DFT results

crystal, symmetry, case, theory, remark, result, experiment
La2ZrTiSi2, P-4m2, -, BEEF-vdW, -, density of states within about 0.4 eV of the Fermi energy 1.251 states/eV per atom, -
IrGaSi, P2/c, 2/2 superlattice, r2SCAN, -, mean interatomic distance between gallium and its 5 nearest neighbouring atoms 2.647 Å; mean interatomic distance between silicon and its 5 nearest neighbouring atoms 2.455 Å, -
TiSnS4, Imma, 1/1 superlattice, r2SCAN, -, theoretical band gap 0.31 eV, -
AlVO4, Fd-3m, -, MS2, doubtful: it includes the strain energy of another functional's geometry, E_f -2.44 eV per atom, -
Ti3V3MoFe, R3, 1/1 superlattice, MACE-MPA-0 (machine-learned potential), -, GH 22.36 GPa; VRH Young's modulus 63.04 GPa; highest phonon frequency at q = 0 for the cell used in the calculation 239.0 cm-1; VRH Poisson's ratio 0.409; longitudinal acoustic velocity (polycrystalline average) 4.739 km/s; transverse elastic wave velocity in the polycrystal 1.855 km/s, -
WRh2Co, Ama2, -, optPBE-vdW, -, density of states within about 0.4 eV of the Fermi energy 0.753 states/eV per atom; electron spin polarization in an energy window around EF -4.67 %; largest single-site spin moment (m_max) 0.731 μ_B, -
BaPt2Ag2Au, Cccm, -, r2SCAN+rVV10, -, density of states within about 0.4 eV of the Fermi energy 0.317 states/eV per atom, -
AuAlS2, P3m1, -, DSH, -, theoretical band gap 2.36 eV, -
RbGdSeS, P2/m, -, MGGAC, -, magnetic moment 1.75 μB per atom, -
B2 MgY, Pm-3m, -, HSE06, -, density of states within about 0.4 eV of the Fermi energy 0.854 states/eV per atom, -
tantalum diselenide, R-3m, -, HSE06+D3(BJ), -, density of states within about 0.4 eV of the Fermi energy 0.391 states/eV per atom, -
Ti2CuZn3, R-3m, -, HSE06, -, density of states within about 0.4 eV of the Fermi energy 0.413 states/eV per atom; electron spin polarization in an energy window around EF -2.05 %; largest single-site spin moment (m_max) 1.278 μ_B, -
Mn2Co2SiGe, P-3m1, 2/2 superlattice, PBEsol, -, bulk modulus B0 201 GPa, -
MgMnW2O8, P-1, 2/2 superlattice, r2SCAN+rVV10, not the ground state, magnetic moment 0.42 μB per atom, -
Sr3CaCu2Sb2, P-4m2, -, HSE06, -, E_f -0.63 eV per atom, -
Ti6AgAu, F4132, 2/2 superlattice, r2SCAN, -, E_f -0.19 eV per atom, -
NbW2Al, P4/mmm, -, PET-MAD-S 1.6 (machine-learned potential), -, elastic modulus C44 134.6 GPa; VRH Poisson's ratio 0.329; longitudinal acoustic velocity (polycrystalline average) 5.132 km/s; transverse elastic wave velocity in the polycrystal 2.592 km/s; θD from elastic constants 343.6 K, -
rock-salt vanadium nitride, -, -, PET-OMat-S (machine-learned potential), -, E_f -1.04 eV per atom, formation enthalpy = -217.1 kJ/mol (combustion calorimetry)
KRbInCuCl6, F-43m, 1/1 superlattice, r2SCAN, -, calculated density 3.361 g/cm3; mean nearest-neighbor separation 2.708 Å; cell length a 10.06 Å; mean interatomic distance between rubidium and its 12 nearest neighbouring atoms 3.558 Å; mean interatomic distance between potassium and its 12 nearest neighbouring atoms 3.558 Å, -
CsRbZn2SbP, P-3m1, 2/2 superlattice, PET-OMat-S (machine-learned potential), -, bulk modulus B0 27 GPa, -
Ni2SnTe2, -, "nanosheet, two monolayers stacked with a 180° twist, tellurium above tin", r2SCAN+D3(BJ), -, density of states within about 0.2 eV of the Fermi energy 0.586 states/eV per atom; adhesion energy between the two layers 0.560 J m-2, -
CaLaCuSe3, P21/m, -, SG4, doubtful, hole effective mass (harmonic mean over directions) 0.981 m0, -
Rh3Mg2In, P4/mmm, -, HSE12, -, volume per atom 15.2 A^3/atom, -
LaCuAuGa2, I-4m2, -, BLYP, -, theoretical band gap 0.00 eV, -
La2Lu2Ge2O, I4/mmm, -, PBEsol, -, E_f -1.47 eV per atom, -
LaPdGe2Si, I4mm, -, r2SCAN, -, cell length a 4.480 Å; lattice constant c 9.750 Å; calculated density 7.104 g/cm3; mean nearest-neighbor separation 2.609 Å; mean interatomic distance between palladium and its 5 nearest neighbouring atoms 2.490 Å, -
NaLiTiCrSe4, P2/m, 1/1 superlattice, HSE06, -, largest single-site spin moment (m_max) 3.174 μ_B, -
BaSi2, P6/mmm, -, PBEsol, -, volume per atom 24.3 A^3/atom, volume = 26.87 Å³/atom (diffraction)
Ag3Al, Pmmn, -, rev-vdW-DF2, doubtful: it includes the strain energy of another functional's geometry, E_f -0.08 eV per atom, -
2H-silicon carbide, -, -, PBEsol, -, volume per atom 10.4 A^3/atom, volume = 10.34 Å³/atom (diffraction)
TaNbNi3, P21/m, 2/2 superlattice, MACE-MPA-0 (machine-learned potential), -, volume per atom 13.9 A^3/atom, -
AgIn3SbAsSe2, Pm, 2 + 2 superlattice, PET-OMAD-S (machine-learned potential), -, GH 17.13 GPa; VRH Young's modulus 45.97 GPa; VRH Poisson's ratio 0.342; longitudinal acoustic velocity (polycrystalline average) 3.530 km/s; transverse elastic wave velocity in the polycrystal 1.731 km/s; θD from elastic constants 187.7 K, -